DFT results

crystal, space group, system, functional, remark, result, measured
Cu2Sb-type MnAlGe, P4/nmm, "-2.25% biaxial strain in the (001) plane, other dimensions held", DFT (PBEsol), -, "density of states within about 0.2 eV of the Fermi level 0.531 states/eV per atom; spin polarisation near the Fermi level -40.00 %; largest spin moment on one atom 1.814 μB; energy relative to the unstrained cell 15.17 meV/atom; mean in-plane stress, positive in tension -7.969 GPa", "unstrained MnAlGe (Cu2Sb type, P4/nmm): ordered moment 1.7 μB (for Mn, M(I) site)"
Co2NiCu3, "P3m1, no. 156", -, MGGAC, -, density of states within about 0.2 eV of the Fermi level 0.550 states/eV per atom; spin polarisation near the Fermi level -47.19 %; largest spin moment on one atom 1.958 μB, -
Ti4O5, I4/m, +1% uniaxial strain along [001], HSE06 hybrid DFT, -, calculated band gap 0.00 eV, -
CaScMn2Ge2, "P-3m1, no. 164", -, DFT-LDA, -, density of states within about 0.2 eV of the Fermi level 0.822 states/eV per atom; spin polarisation near the Fermi level -53.72 %; largest spin moment on one atom 3.363 μB, -
Hf2ZrCrN4, "Pmmm, no. 47", -, LDA (VWN), -, density of states within about 0.2 eV of the Fermi level 0.402 states/eV per atom; spin polarisation near the Fermi level 8.25 %; largest spin moment on one atom 2.343 μB, -
CsTlSe, "P4/nmm, no. 129", -, DFT-LDA, -, calculated smallest direct gap 0.869 eV, -
WMoO6, "P3m1, no. 156", "P3m1-type order, 33% pairs of dissimilar atoms", HSE06 hybrid DFT, -, volume 14.0 Å³/atom, -
BaVMnP2, "I-4m2, no. 119", -, DFT (PBEsol), doubtful, density of states within about 0.4 eV of the Fermi level 0.658 states/eV per atom; spin polarisation near the Fermi level -14.11 %; largest spin moment on one atom 1.987 μB, -
Mg5CdS2Se4, "P1, no. 1", -, revM11, -, calculated smallest direct gap 8.103 eV, -
In8As7Sb, "P-4m2, no. 115", +1.2% (001) biaxial strain, r2SCAN+D3(BJ)-ATM, -, "energy relative to the unstrained cell 1.768 meV/atom; mean in-plane stress, positive in tension 0.811 GPa", -
pyrite platinum pernitride, -, -0.5% (111) biaxial strain, r2SCAN meta-GGA, -, volume 9.3 Å³/atom, -
BeCdHgSe3, P3m1, -, ωB97X, -, calculated band gap 5.61 eV, -
Pb4GeSe2Te3, "I4mm, no. 107", -, HSE06 hybrid DFT, -, calculated smallest direct gap 1.108 eV, -
C6H6FNO, "P2_1, no. 4", -, rVV10, -, energy of formation -0.34 eV/atom, -
HfZr2SiC4, P3m1, at 10 GPa, r2SCAN meta-GGA, doubtful, hole mass (harmonic mean over directions) 1.134 m_e, -
TaW2Sn, "Ama2, no. 40", -, vdW-DF-cx, doubtful: it includes the strain energy of another functional's geometry, energy of formation 0.18 eV/atom, -
ZrRhAl5, "P4/mmm, no. 123", -2.4% (100) biaxial strain, DFT-LDA, -, calculated band gap 0.00 eV, -
C6H9BrN2Se2, "C2/c, no. 15", -, rVV10, without LO-TO splitting, top optical phonon 3045 cm-1, -
Ba2SrIn2As4, C2/m, +1.6% biaxial strain in the (001) plane, HSE06 hybrid DFT, -, calculated band gap 0.66 eV, -
ThPb, "I4_1/amd, no. 141", -, r2SCAN meta-GGA, -, density of states within about 0.2 eV of the Fermi level 0.882 states/eV per atom; mean Fermi velocity 4.221 10⁵ m/s; energy relative to the P4/mmm structure 33.50 meV/atom, -
AlB2-type TaB2, P6/mmm, -, DFT (PBEsol), doubtful, elastic Debye temperature 655.7 K, "Debye temperature 452 K (calorimetric, low-temperature heat capacity)"
CaC4O4 (calcium squarate), "I4_1/amd, no. 141", uniaxial [100] strain of +0.8%, HSE06 hybrid DFT, -, lattice constant c 10.23 Å; density 2.037 g/cm³; mean distance to the nearest neighbour 1.367 Å; shortest distance from C to its first shell of neighbours 1.203 Å; longest distance from C to its first shell of neighbours 1.255 Å; mean transverse strain -0.091 %, "unstrained CaC4O4 (SrADC type, tetragonal, I41/amd): a = 6.878, c = 10.201 Å (300 K, X-ray diffraction)"
gamma-lead tetragermanate, -, uniaxial [100] strain of +1.2%, r2SCAN meta-GGA, doubtful, mean electron mass 2.17 m_e, -
Y3Hg4Al2, "C2/m, no. 12", -, PET-OMat-S (machine-learned potential), -, energy of formation -0.47 eV/atom, -